NiPtS2 (P-3m1) | MACE-MPA-0 (machine-learned potential) | cell volume per atom: 15.1 A^3/atom
4H-carborundum | Vashishta (force field) | cell volume per atom: 10.3 A^3/atom [lab value: SiC (R3m): volume = 10.33 Å³/atom (diffraction)]